Calculated properties

| crystal | symmetry | method | remark | cell volume per atom [Å3/atom] | measured |
|---|---|---|---|---|---|
| monoclinic Ga$_{4}$SiGeO$_{2}$ | C2 | DFT-PBEsol | - | 17 | - |
| tetragonal VPtGa | I4mm | DFT-r2SCAN | - | 14 | - |
| orthorhombic MgNi$_{6}$AsP$_{3}$ | Amm2 | MACE-MPA-0 (machine-learned potential) | - | 12 | - |
| rhombohedral Nb$_{8}$Cu$_{3}$NiAl$_{12}$ | R$\bar{3}$m | DFT-PBEsol | - | 15 | - |
| tetragonal Ge$_{2}$Sn$_{2}$STe$_{3}$ | P4mm | DFT-PBEsol | - | 27 | - |
| Li8Be4Sn3Ge | P-43m | TM | doubtful: the cell isn't fully relaxed | 14 | - |
| tetragonal Mg$_{2}$MnCoNi$_{4}$N$_{2}$ | I4/mmm | vdW-DF2 | not the ground state | 12 | - |
| tetragonal Rb$_{2}$SrSnTe$_{4}$ | I$\bar{4}$2m | PET-OMat-S (machine-learned potential) | - | 41 | - |
| hexagonal Y$_{2}$NiGe$_{3}$ | P6/mmm | DFT-PBEsol | - | 19 | - |
| orthorhombic Mg$_{3}$Zn$_{3}$Ga$_{2}$ | Cmcm | DFT-PBEsol | - | 18 | - |
| cubic CsRbNbVN$_{4}$ | F$\bar{4}$3m | DFT-r2SCAN | - | 20 | - |
| TiSi2 | P21/m | DFT-PBEsol | - | 14 | TiSi2 (Fddd): volume 14.14 Å³/atom (diffraction) |